Measurements on ZrO2 (Fm-3m) find a volume of 11.34 Å³/atom (diffraction). According to DFT (LDA), cubic ZrO2 has a V/N of 11 Å³ per atom. Measurements on unstrained NiSc (Pm-3m) find a volume of 15.94 Å³/atom (diffraction). At the DFT-r2SCAN level, NiSc (Pm-3m) (+3% biaxial strain in the (001) plane) shows a V/N of 16 Å³ per atom. At the DFT-PBE level, Hf2GeSiO8 (I-4) ((110) biaxial strain, ε = +3%) shows a V/N of 11 Å³ per atom. According to PBE+D3(BJ), AlB5N3P3 (Amm2) (at 6 GPa) has a V/N of 11 Å³ per atom. Experimentally, Nb (Im-3m) at ambient pressure has a volume of 17.98 Å³/atom (diffraction). At the GFN1-xTB (tight binding) level, Nb (Im-3m) (at 6 GPa) shows a V/N of 18 Å³ per atom. According to PET-OMat-S (machine-learned potential), AlGa6P3As4 (R3m) (+3% uniaxial deformation along [11-20]) has a V/N of 23 Å³ per atom. When unstrained ZnSiO3 (C2/c) is measured, the volume is 11.05 Å³/atom (diffraction). At the rigid-ion Morse (force field) level, ZnSiO3 (C2/m) (+1% uniaxial deformation along [010]) (remark: doubtful: it relaxed to a cell whose proportions differ from the given one's by over 8%) shows a V/N of 11 Å³ per atom. According to DFT-PBE, Ru2HfY (P4/mmm) ((001) biaxial strain, ε = -2.4%) has a V/N of 18 Å³ per atom. At the DFT-r2SCAN level, NbHf2Sr3O9 (P4/mmm) shows a V/N of 14 Å³ per atom. According to DFT-PBE, AgNaB2 (P-6m2) (at 6 GPa) has a V/N of 13 Å³ per atom. According to PET-OMAD-S (machine-learned potential), TiZrHf2O8 (C222) (+0.8% uniaxial deformation along [001]) has a V/N of 13 Å³ per atom. According to DFT-PBEsol, CaCNP (R3m) has a V/N of 19 Å³ per atom. At the DFT-r2SCAN level, TiTa5C6 (C2/m) ((001) biaxial strain, ε = -3%) shows a V/N of 11 Å³ per atom. At the MACE-MPA-0 (machine-learned potential) level, InAgPt2 (P4/mmm) shows a V/N of 17 Å³ per atom. According to DFT-PBE, MgSiN2 (R3m) has a V/N of 11 Å³ per atom. As measured, NiCl2 (R-3m) at ambient pressure has a volume of 20.31 Å³/atom (diffraction). At the PBE+D3(BJ) level, CdCl2-type NiCl2 (at 4.5 GPa) shows a V/N of 17 Å³ per atom.